Calculations on hexagonal CsMn<sub>2</sub>Cd<sub>2</sub>As<sub>3</sub> in P6<sub>3</sub>/mmc with r2SCAN+rVV10 yield a computed bandgap energy of 0.79 eV.
With DFT-r2SCAN, we obtain for MnFeB2 in Pmc21 a computed bandgap energy of 0.00 eV.
With r2SCAN+rVV10, we obtain for orthorhombic PdBr<sub>2</sub> in Pnnm a computed bandgap energy of 0.68 eV.
Calculations on β-Cu<sub>2</sub>HgI<sub>4</sub> with DFT-HSE06 yield a computed bandgap energy of 1.80 eV. Experiment gives Cu2HgI4 (I-42m) a band gap of 1.96 eV (film, optical measurement).
Calculations on orthorhombic Rb<sub>2</sub>Pt<sub>3</sub>Se<sub>4</sub> in Fmmm with DFT-HSE06 yield a computed bandgap energy of 1.86 eV.
With DFT-HSE06, we obtain for AgInS2 in R-3m a computed bandgap energy of 0.86 eV. When AgInS2 (phase not stated) is measured, the band gap is 1.9 eV (300 K, thermal gap).
With DFT-PBEsol, we obtain for tetragonal LaNi<sub>2</sub>Ge<sub>2</sub> in I4/mmm a computed bandgap energy of 0.00 eV. As measured, LaNi2Ge2 (I4/mmm) has a band gap of 0 eV (a metal, no gap).
With DFT-HSE06, we obtain for CrAuS2 in R-3m, No. 166 a computed bandgap energy of 1.86 eV.
Calculations on rhombohedral Sb<sub>2</sub>Te<sub>2</sub>Se in R3m with DFT-HSE06 yield a computed bandgap energy of 0.30 eV. As measured, Sb2Te2Se (alloy, R-3m) has a band gap of 0.24 eV (300 K, infrared transmission).
With DFT-HSE06, we obtain for cubic CsPtSn in F-43m a computed bandgap energy of 0.81 eV.
With DFT-HSE06, we obtain for trigonal HfZr<sub>2</sub>O<sub>5</sub>Te in P-3m1 a computed bandgap energy of 0.56 eV.
Calculations on tetragonal MgZnO<sub>2</sub> in I4<sub>1</sub>/amd with DFT-HSE06 yield a computed bandgap energy of 3.77 eV. Experimentally, MgZnO2 (alloy, P63mc) has a band gap of 4.5 eV (film).
Calculations on Cs2CdI2Cl2 in I4/mmm with DFT-r2SCAN yield a computed bandgap energy of 2.84 eV.
With r2SCANh, we obtain for tetragonal Ca<sub>2</sub>YH<sub>7</sub> in I4/mmm a computed bandgap energy of 0.91 eV.
With DFT-r2SCAN, we obtain for Pb7Th3Si6O25 in P3 a computed bandgap energy of 3.16 eV.
Calculations on tetragonal YTiSb in I4/mmm with DFT-PBE yield a computed bandgap energy of 0.00 eV.